{"formula": "Ag", "sg": "Fm-3m", "xc": "vdW-DF-C09", "near-Fermi-level density of states (DOS, window half-width ≈ 0.2 eV) [states/eV per atom]": 0.258, "average band velocity magnitude at EF [10⁵ m/s]": 14.54, "isotropic shear modulus μ (Hill approximation) [GPa]": 33.21, "E_Hill [GPa]": 90.77, "c11 [GPa]": 132.1, "c12 [GPa]": 103.8, "lab value": "shear modulus = 29 GPa (fcc), Young's modulus = 76 GPa (fcc, annealed), C11 = 120 GPa (fcc, single crystal, 298 K), C12 = 90.7 GPa (fcc, single crystal, 298 K)"}
{"formula": "Pd2Au3", "sg": "No. 123", "xc": "PET-OMat-S (machine-learned potential)", "formation energy from the elements [eV/atom]": -0.08}
{"formula": "GaGe2SbTe5", "sg": "No. 156", "xc": "MACE-MPA-0 (machine-learned potential)", "remark": "doubtful: it includes the strain energy of another functional's geometry", "formation energy from the elements [eV/atom]": -0.15}
{"formula": "cubic LaAlO3", "sg": "No. 221", "case": "+2% (111) biaxial strain", "xc": "HSE03", "computed band gap Eg [eV]": 4.42, "lab value": "unstrained LaAlO3 (R-3c): band gap = 5.6 eV (single crystal, optical measurement)"}
{"formula": "In4PNSb2", "sg": "No. 25", "xc": "DFT-PBEsol", "volumetric mass density [g/cm3]": 5.862, "average nearest-neighbour interatomic distance [angstrom]": 2.530, "lattice constant a [angstrom]": 4.169, "length of lattice vector b [angstrom]": 4.282, "c [angstrom]": 11.86, "⟨d⟩ from the N site to its 4 NNs [angstrom]": 2.304}
{"formula": "SnSi3", "sg": "R3m", "xc": "MACE-MPA-0 (machine-learned potential)", "atomic volume [Å3/atom]": 24.0}
{"formula": "AlB3N4", "sg": "No. 44", "xc": "revPBE+D3(BJ)", "atomic volume [Å3/atom]": 9.3}
{"formula": "SiC", "sg": "No. 186", "case": "(0001) in-plane biaxial strain of +1.6%, no out-of-plane cell relaxation", "xc": "HSE06@PBE", "computed band gap Eg [eV]": 2.86, "lab value": "unstrained SiC (6H, P63mc): band gap = 3.05 eV (298 K)"}
{"formula": "TiW3C2N2", "sg": "P3m1", "case": "+0.8% uniaxial strain along [1-100]", "xc": "DFT-PBEsol", "near-Fermi-level density of states (DOS, window half-width ≈ 0.2 eV) [states/eV per atom]": 0.364, "E_strain [meV atom⁻¹]": 0.945, "tension-positive uniaxial stress [GPa]": 4.309}
{"formula": "TaSiC2", "sg": "No. 186", "case": "(0001) in-plane biaxial strain of +2.25%, no out-of-plane cell relaxation", "xc": "PET-MAD-S 1.6 (machine-learned potential)", "E_strain [meV atom⁻¹]": 17.26, "mean in-plane stress (negative in compression) [GPa]": 9.537}
{"formula": "2H-SnS2", "sg": "No. 164", "case": "uniaxially strained by -1.2% along [1-100]", "xc": "PBE+D3(BJ)", "remark": "without LO-TO splitting", "maximum zone-center phonon frequency (no LO-TO splitting) [cm⁻¹]": 337, "lab value": "unstrained SnS2 (P-3m1): highest zone-centre phonon = 339 cm⁻¹ (single crystal, room-temperature far-infrared reflectivity)"}
{"formula": "Cu6GaBi", "sg": "No. 187", "case": "+1% (0001) biaxial strain", "xc": "DFT-PBE", "remark": "doubtful", "E_strain [meV atom⁻¹]": 0.500}
{"formula": "La4Y2O9", "sg": "C2/m", "xc": "HSE06@PBE", "computed Eg (direct) [eV]": 5.776}
{"formula": "ZrGeO4", "sg": "No. 115", "xc": "LAK", "CBM effective mass [m₀]": 0.31}
{"formula": "bcc Fe", "sg": "No. 229", "case": "bcc starting configuration", "xc": "PET-OMat-S (machine-learned potential)", "elastic Debye temperature θD [K]": 463.3, "lab value": "Debye temperature = 467 K (bulk Fe, approximate value)"}
{"formula": "PbSi5C5Sn", "sg": "No. 156", "xc": "DFT-PBEsol", "atomic volume [Å3/atom]": 13.9}
{"formula": "NaNO2", "sg": "Imm2", "case": "-0.8% uniaxial strain along [001]", "xc": "DFT-PBEsol", "atomic volume [Å3/atom]": 13.2, "lab value": "unstrained NaNO2 (Imm2): volume = 13.00 Å³/atom (30 K, diffraction)"}
{"formula": "ZnGeN2", "sg": "No. 156", "case": "+1.6% (10-10) biaxial strain", "xc": "DFT-PBE", "E_strain [meV atom⁻¹]": 5.153, "mean in-plane stress (negative in compression) [GPa]": 4.330}
{"formula": "GaAlAsSb", "sg": "P3m1", "case": "+1.2% uniaxial strain along [1-100]", "xc": "PBE+D3", "E_strain [meV atom⁻¹]": 0.923, "tension-positive uniaxial stress [GPa]": 0.977}
{"formula": "HfWO5", "sg": "No. 26", "case": "constrained to the TiWO5 lattice", "xc": "WC", "harmonic average of the effective mass of holes over crystal directions [m₀]": 4.017}
{"formula": "MnFe2Ni2", "sg": "No. 107", "case": "uniaxially strained by +2% along [001]", "xc": "DFT-PBE", "atomic volume [Å3/atom]": 10.9}
{"formula": "LiScSTe", "sg": "Pmm2", "case": "-3% biaxial strain in the (001) plane", "xc": "DFT-PBEsol", "remark": "without LO-TO splitting", "maximum zone-center phonon frequency (no LO-TO splitting) [cm⁻¹]": 449}
{"formula": "Zr2RuNiSi2", "sg": "No. 166", "xc": "PET-OMat-S (machine-learned potential)", "atomic volume [Å3/atom]": 17.6}
{"formula": "ScAsSe2Te", "case": "sheet, on the lattice of ScSbSe2Te", "xc": "AM05", "computed band gap Eg [eV]": 0.34}
{"formula": "SiGa", "sg": "I-4m2", "xc": "CHGNet 0.3.0 (machine-learned potential)", "atomic volume [Å3/atom]": 17.2}
{"formula": "C15 Ni2Y", "xc": "DFT (LDA)", "volumetric mass density [g/cm3]": 8.025, "average nearest-neighbour interatomic distance [angstrom]": 2.613, "lattice constant a [angstrom]": 6.990, "⟨d⟩ from the Ni site to its 6 NNs [angstrom]": 2.471, "lab value": "a = 7.181 Å (Laves phase, X-ray powder diffraction)"}
{"formula": "PtPdSe2S2", "sg": "No. 14", "xc": "hybrid DFT (HSE06)", "computed Eg (direct) [eV]": 1.583}
{"formula": "ordered Mg0.5Cd0.5S0.5Se0.5", "sg": "No. 25", "case": "(001) in-plane biaxial strain of -3%, no out-of-plane cell relaxation", "xc": "hybrid DFT (HSE06)", "computed Eg (direct) [eV]": 2.870}
{"formula": "In2GaYN4", "sg": "No. 6", "case": "under 3 GPa", "xc": "optB88-vdW", "CBM effective mass [m₀]": 0.12}
{"formula": "ScHf5", "sg": "No. 189", "xc": "SevenNet-0 (machine-learned potential)", "formation energy from the elements [eV/atom]": 0.00}
{"formula": "MoCo", "sg": "No. 123", "xc": "DFT (r2SCAN)", "formation energy from the elements [eV/atom]": 0.15}
{"formula": "ordered Hf0.75Zr0.25O2", "sg": "No. 115", "case": "+2.4% (001) biaxial strain", "xc": "DFT-PBE", "strain component in the direction normal to (001) [%]": -0.837}